1. ordered Ba0.5Ca0.5TiO3 (#38), biaxially strained by -1.5% in the (001) plane: LDA (remark: doubtful) directionally averaged hole effective mass (harmonic mean) 1.292 m0
2. NbMo3C2N2 (#25): LDA (remark: doubtful: it includes the strain energy of another functional's geometry) ΔEf -0.74 eV per atom
3. Sn3SeTe2 (#164), biaxially strained by -1.5% in the (0001) plane: PBE cell volume per atom 30.9 A^3/atom
4. TaReMo2P4 (#25): MACE-MPA-0 (machine-learned potential) arithmetic mean of the Voigt and Reuss shear moduli 123.2 GPa, modulus of elasticity (Hill average) 319.3 GPa
5. V2F (Fmmm), on the lattice of Ta2F: PBEsol D(E) averaged from about 0.2 eV below to about 0.2 eV above EF 1.159 states/eV per atom, mean Fermi velocity ⟨vF⟩ 2.363 10⁵ m/s
6. TaNb3Se8 (P2/m): GFN1-xTB (tight binding) cell volume per atom 17.4 A^3/atom
7. Hf2TiCrN4 (#10): PBE net magnetic moment μ 0.13 μB per atom
8. chromium trioxide (CrO3) (#40), biaxially strained by -1.2% in the (001) plane: r2SCAN+rVV10 (remark: doubtful: the k-points may have missed a band edge, or a crossing of bands) CBM effective mass 5.82 m0
9. Sc2AlB3N6 (P-6): PBE+D3(BJ) CBM effective mass 1.23 m0
10. GeBi2Sb2S7 (#156): LDA CBM effective mass 0.21 m0
11. SnSi4C5 (R3m), -1.5% biaxial strain in the (10-10) plane: PBE+D3(BJ) CBM effective mass 0.36 m0
12. PtNi3GeSi3 (#6), under uniaxial strain of -3% in the [100] direction: PBEsol D(E) averaged from about 0.2 eV below to about 0.2 eV above EF 0.320 states/eV per atom, uniaxial stress (+ tensile, − compressive) -5.662 GPa
13. lead hafnate (PbHfO3) (#62): r2SCAN (remark: doubtful: it includes the strain energy of another functional's geometry) ΔE (vs. Pm-3m phase) -36.05 meV/atom
14. fluorite-type PtIn2: PBEsol ΔEf -0.49 eV per atom
15. HfZrTiN3 (#156), +1.5% biaxial strain parallel to (0001), zero out-of-plane strain: PBE D(E) averaged from about 0.2 eV below to about 0.2 eV above EF 0.374 states/eV per atom, energy relative to the unstrained structure 8.613 meV/atom, mean in-plane stress (negative in compression) 8.220 GPa
16. Ni4B3 (C2/c), +1% biaxial strain in the (001) plane: MACE-MPA-0 (machine-learned potential) cell volume per atom 8.5 A^3/atom [observed: unstrained Ni4B3 (C2/c): volume 8.52 Å³/atom (diffraction)]
17. Sr5Hg4Al (#123): SevenNet-l3i5 (machine-learned potential) arithmetic mean of the Voigt and Reuss shear moduli 14.23 GPa, modulus of elasticity (Hill average) 36.73 GPa, elastic stiffness coefficient c11 44.43 GPa, elastic stiffness coefficient c12 21.54 GPa, elastic stiffness coefficient c13 21.83 GPa, elastic stiffness coefficient c33 43.98 GPa
18. Zr4C3N (#221): PBEsol D(E) averaged from about 0.2 eV below to about 0.2 eV above EF 0.205 states/eV per atom, arithmetic mean of the Voigt and Reuss shear moduli 183.7 GPa, modulus of elasticity (Hill average) 441.2 GPa, elastic stiffness coefficient c11 526.6 GPa, elastic stiffness coefficient c12 105.5 GPa, elastic stiffness coefficient c44 167.7 GPa
19. Fe3O4 (Fd-3m): LDA (remark: doubtful: it includes the strain energy of another functional's geometry) ΔEf -1.49 eV per atom [observed: formation enthalpy -1118.4 kJ/mol]
20. HfWO5 (#107), at a pressure of 4.5 GPa: PBE cell volume per atom 19.0 A^3/atom
21. tetragonal PbTiO3 (P4mm), +1.6% uniaxial strain along [110]: PET-OMat-S+D3(BJ) (machine-learned potential) cell volume per atom 12.8 A^3/atom [observed: unstrained PbTiO3 (P4mm): volume 12.62 Å³/atom (298 K, diffraction)]
22. MgSnAs2 (#160), under uniaxial strain of +3% in the [0001] direction: PBE (remark: doubtful) D(E) averaged from about 0.2 eV below to about 0.2 eV above EF 0.090 states/eV per atom
23. W3TaS4Se4 (#156), +1.6% biaxial strain parallel to (0001), zero out-of-plane strain: LDA D(E) averaged from about 0.4 eV below to about 0.4 eV above EF 0.188 states/eV per atom
24. ordered Sn0.5Ge0.5TiO4 (#47), under uniaxial strain of +1.6% in the [001] direction: PBE+U (remark: doubtful: it includes the strain energy of another functional's geometry) energy relative to the unstrained structure -3.966 meV/atom
25. ordered Pd2Ge0.5Si0.5 (#174): MACE-MPA-0 (machine-learned potential) (remark: without LO-TO splitting) highest phonon wavenumber at q = 0 (without LO–TO splitting) 384 cm⁻¹
26. ordered Ge0.3Si0.7 (#8): Tersoff (force field) B0 91 GPa
27. anti-ReO3 copper nitride: PBEsol a-axis length 3.786 angstrom, volumetric mass density 6.263 g/cm^3, mean NN distance 1.893 angstrom, smallest first-neighbour distance of nitrogen 1.893 angstrom, longest N bond length in the first coordination shell 1.893 angstrom [observed: a = 3.815 Å (D0_9), density 5.84 g/cm³ (D0_9)]
28. rock-salt TiN (Fm-3m), +2% uniaxial strain along [001], other dimensions held: PBE lowest Γ-point phonon frequency excluding acoustic modes (imaginary reported as negative) 447.6 cm⁻¹
29. InGa2As3 (#186): PBE volumetric mass density 5.156 g/cm^3, mean NN distance 2.523 angstrom, a-axis length 4.157 angstrom, c-axis length 20.62 angstrom, avg. NN distance at the As site (4 neighbors) 2.558 angstrom
30. ordered Sc0.75In0.25N (#215), biaxially strained by +1% in the (111) plane: GW (G0W0 from PBEsol) calculated electronic band gap 2.87 eV
31. zinc selenide (ZnSe) (#186), in the ZnS lattice: HSE06@PBE calculated electronic band gap 3.20 eV [observed: unstrained ZnSe (wurtzite, P63mc): band gap 2.8 eV (0 K, direct)]
32. matlockite-type BaFCl, under uniaxial strain of +1% in the [110] direction: PBE CBM effective mass 0.57 m0